Simulation summary

Task: estimate the r2SCAN+rVV10 result for BrCa$_{4}$IN$_{2}$ [R-3m, No. 166].
Answer: average electron effective mass 0.54 m_e

Q: What does AM05 give for Fe$_{2}$In$_{3}$ [P-3m1, No. 164] (under biaxial strain of +1% in the (0001) plane)?
A: The magnetic moment per atom is 0.86 μB per atom.

Task: estimate the PBEsol result for CsNiF$_{3}$ (cesium nickel fluoride) [Pm-3m, No. 221] (remark: not the ground state).
Answer: ΔE$_{f}$ -2.05 eV/atom

Task: estimate the r2SCAN+D3(BJ) result for WSe$_{2}$ (tungsten diselenide) [P-6m2, No. 187] (under biaxial strain of +1.5% in the (0001) plane).
Answer: m$_{h}$* (harmonic average over directions) 0.816 m_e, strain energy 6.625 meV per atom and mean biaxial stress (tension positive) 3.335 GPa
In the lab, WSe2 (1H monolayer, P63/mmc) shows a hole mass of 0.4 m_e (monolayer, doped, scanning SET compressibility).

Task: estimate the BLYP result for AlN$_{2}$Ti$_{7}$ [Fm-3m, No. 225].
Answer: computed bandgap energy 0.00 eV

Q: What does LDA give for face-centered cubic platinum?
A: The DOS within ~0.2 eV of E$_{F}$ is 1.845 states/eV per atom and the Fermi velocity averaged over the Fermi surface is 4.204 10⁵ m/s.

Q: What does SG4 give for Cd$_{3}$S$_{4}$Zn [C2/m, No. 12] (remark: doubtful: it includes the strain energy of another functional's geometry)?
A: The ΔE$_{f}$ is -0.48 eV/atom.

Q: What does r2SCAN give for high-temperature La$_{2}$O$_{6}$W (under biaxial strain of -2.25% in the (001) plane)?
A: The strain energy is 10.29 meV per atom and the mean biaxial stress (tension positive) is -4.869 GPa.

Task: estimate the HSE06 result for Cs$_{2}$PbSe$_{6}$Sn [P1, No. 1] ((001) plane strained biaxially by +2%, remaining dimensions unchanged) (remark: doubtful: it relaxed to a cell whose proportions differ from the given one's by over 8%).
Answer: computed bandgap energy 1.42 eV

Task: estimate the PET-MAD-S 1.6 (machine-learned potential) result for AuCuIn$_{2}$Sb$_{4}$ [P3m1, No. 156].
Answer: ΔE$_{f}$ 0.02 eV/atom

Task: estimate the PBEsol result for MnPd$_{6}$Ta [P4/mmm, No. 123].
Answer: computed bandgap energy 0.00 eV

Q: What does HSE06 give for N$_{8}$Ti$_{3}$Y$_{5}$ [R-3m, No. 166]?
A: The DOS within ~0.4 eV of E$_{F}$ is 0.227 states/eV per atom.

Task: estimate the PBEsol result for Al4B3P3As4 [R3m].
Answer: ΔE$_{f}$ -0.06 eV/atom

Q: What does r2SCAN give for AgAl$_{3}$Cu$_{2}$Pt$_{3}$ [Pmm2, No. 25]?
A: The mass density is 10.01 g cm⁻³, the avg. NN distance r$_{NN}$ is 2.446 Å, the lattice parameter a is 4.090 Å, the cell parameter along the b axis is 4.096 Å, the c is 8.920 Å and the mean Ag-site bond distance (CN = 10) is 2.739 Å.

Task: estimate the optB86b-vdW result for Se$_{3}$Ta$_{2}$ [P2$_{1}$/m, No. 11] ((001) plane strained biaxially by +3%, remaining dimensions unchanged).
Answer: computed bandgap energy 0.00 eV

Q: What does HSE06+D3(BJ) give for Nb3VSe10 [Pm] (+1% biaxial strain in the (001) plane)?
A: The computed min. direct gap is 0.429 eV.

Task: estimate the r2SCAN result for Cd$_{3}$SSe$_{5}$Zn$_{3}$ [P3m1, No. 156].
Answer: atomic volume 25.2 Å3/atom

Task: estimate the BEEF-vdW result for Cd$_{3}$MnPt$_{4}$ [Pmmm, No. 47] (in the unit cell of MnPt$_{4}$Zn$_{3}$).
Answer: DOS within ~0.2 eV of E$_{F}$ 0.244 states/eV per atom, spin polarisation near the Fermi level -14.92 % and maximum local spin moment 3.790 μ_B

Q: What does r2SCAN+SOC give for Hf$_{4}$MnRu$_{7}$Ta$_{4}$ [P-43m, No. 215]?
A: The DOS within ~0.4 eV of E$_{F}$ is 0.692 states/eV per atom.

Task: estimate the MACE-MPA-0 (machine-learned potential) result for NbS$_{7}$SeSn$_{3}$ [R3m, No. 160].
Answer: ΔE$_{f}$ -0.51 eV/atom

Q: What does LDA give for Ga$_{5}$Te$_{6}$ [C2/m, No. 12]?
A: The atomic volume is 25.1 Å3/atom.

Q: What does TM give for Hf$_{3}$O$_{10}$Sr$_{4}$ [I4/mmm, No. 139] (under biaxial strain of +1% in the (110) plane)?
A: The computed min. direct gap is 4.051 eV.

Q: What does r2SCAN give for Al$_{6}$Ga$_{2}$Rh [P-62m, No. 189]?
A: The DOS within ~0.2 eV of E$_{F}$ is 0.251 states/eV per atom.

Q: What does r2SCAN give for BaO [P63mc]?
A: The atomic volume is 24.3 Å3/atom.

Task: estimate the HSE06 result for L10 NiPt (shear strain of +3% between the [001] and [100] directions).
Answer: computed bandgap energy 0.00 eV
In the lab, unstrained Pt0.5Ni0.5 (alloy, disordered fcc, Fm-3m) shows a band gap of 0 eV (a metal, no gap).

Task: estimate the rMS-RPBEl result for CsNO$_{2}$ (cesium nitrite) [P3$_{1}$21, No. 152].
Answer: ΔE$_{f}$ -0.80 eV/atom
When CsNO2 (cubic, Pm-3m) is measured, the formation enthalpy is -369.4 kJ/mol (298 K).

Q: What does r2SCAN+rVV10 give for C4Br2F6Te [C2/c] (at 3 GPa)?
A: The computed min. direct gap is 2.445 eV.

Q: What does r2SCAN0 give for C$_{18}$H$_{12}$P$_{4}$ [P-1, No. 2] (at 1 GPa)?
A: The computed min. direct gap is 1.919 eV.

Q: What does r2SCAN give for As$_{4}$CdGa$_{4}$Se [R3m, No. 160] (+3% [11-20] uniaxial strain)?
A: The strain energy is 6.222 meV per atom and the uniaxial stress (tension positive) is 2.840 GPa.

Task: estimate the OFR2 result for Y4AuZn [P4/mmm].
Answer: ΔE$_{f}$ -0.39 eV/atom

Q: What does LDA give for C$_{5}$H$_{4}$P$_{2}$O$_{3}$Se$_{2}$ [P-1, No. 2]?
A: The computed min. direct gap is 1.613 eV.

Task: estimate the BEEF-vdW result for C$_{8}$H$_{12}$S$_{4}$ [P-1, No. 2] (remark: doubtful).
Answer: average electron effective mass 2.88 m_e